Computed values

When RbVN2 (I-42d) is calculated with DD-r²SCANH, the computed band-gap energy is 1.24 eV.
We ran r²SCAN+D3(BJ) on the (010) surface of BaPtBi3 (Pmn21) (13.1 Å film) and found that its computed band-gap energy is 0.00 eV.
When the (010) surface plane of orthorhombic Pt5In intermetallic (Cmmm, No. 65) (17.9 Å thick film) is calculated with optB88-vdW, the computed band-gap energy is 0.00 eV.
We ran HSE06 on the (100) surface plane of orthorhombic MoP2 (molybdenum phosphide) (Cmc21, No. 36) (9.4 Å thick film) and found that its computed band-gap energy is 0.00 eV. In the lab, bulk MoP2 (orthorhombic Cmc21) shows a band gap of 0 eV (metallic, no gap).
We ran PBEsol on OsRuAl4 (Pmc21) and found that its computed band-gap energy is 0.00 eV.
When InGaAl4N2P4 (Cm) is calculated with TPSS, the computed band-gap energy is 0.78 eV.
We ran HISS on the (010) surface plane of orthorhombic Rh6Zn5B (rhodium zinc boride) (Immm, No. 71) (8.9 Å thick film) and found that its computed band-gap energy is 0.00 eV.
When a slab cut parallel to the (010) plane of FrLi2As (francium lithium arsenide) (film thickness ~14 Å, plane indexed on the ordered lattice, Ag replacing the outermost Li atoms) is calculated with HSE06, the computed band-gap energy is 1.05 eV.
When the (010) surface plane of orthorhombic CaPtGa2 intermetallic (Cmcm, No. 63) (5.0 Å thick film) is calculated with PBEsol, the computed band-gap energy is 0.00 eV.
When orthorhombic ordered In0.6Al0.4Sb (Imm2, No. 44) is calculated with TASK, the computed band-gap energy is 1.27 eV.
When the (110) surface plane of tetragonal Mo8Ru intermetallic (I4/mmm, No. 139) (13.2 Å thick film) is calculated with HSE06, the computed band-gap energy is 0.00 eV.
When a two-dimensional crystal of monoclinic W2SnS4Se2 (Cm, No. 8) (2-layer) is calculated with HSE06@PBE, the computed band-gap energy is 0.89 eV.
We ran r²SCAN on monoclinic ordered Ta2Se1.5S1.5 (Pm, No. 6) and found that its computed band-gap energy is 0.00 eV.
When the (100) surface plane of tetragonal UFe2Si2 (uranium iron silicide) (I4/mmm, No. 139) (3.9 Å thick film) is calculated with SOGGA, the computed band-gap energy is 0.00 eV. Measurements on bulk UFe2Si2 (ThCr2Si2 type, I4/mmm) find a band gap of 0 eV (a metal, no gap).
When the (110) surface of Ga2NP (Pmc21) (15.2 Å film) is calculated with r²SCAN+D3(BJ)-ATM, the computed band-gap energy is 1.36 eV.
When hexagonal Co2Pd intermetallic (P-62m, No. 189) is calculated with HSEsol, the computed band-gap energy is 0.00 eV.
We ran HISS on a trigonal ordered In0.5Al0.5Sb0.5As0.5(11-20) slab (P3m1, No. 156) (4.3 Å thick film) and found that its computed band-gap energy is 2.48 eV.
When cubic ordered SrZr0.5Ti0.5O3 (Fm-3m, No. 225) is calculated with PBEsol, the computed band-gap energy is 2.41 eV.
When an orthorhombic Al2GaP2As(010) slab (Imm2, No. 44) (5.9 Å thick film) is calculated with r²SCAN, the computed band-gap energy is 0.67 eV.
When triclinic InSb2Se (P-1, No. 2) is calculated with MS-PBEl, the computed band-gap energy is 0.80 eV.
We ran HISS on monoclinic Ta7Se12 (tantalum selenide) (C2/m, No. 12) and found that its computed band-gap energy is 0.00 eV.
We ran HSE06 on the (001) surface plane of tetragonal La3Zn2 intermetallic (I4/mmm, No. 139) (9.5 Å thick film) and found that its computed band-gap energy is 0.00 eV.
We ran HISS on the (10-10) surface plane of hexagonal BaTlSb (barium thallium antimonide) (P63mc, No. 186) (8.4 Å thick film) and found that its computed band-gap energy is 0.60 eV.
We ran r²SCAN on cubic Li4V4Os4Sn3Pb (P-43m, No. 215) and found that its computed band-gap energy is 0.34 eV.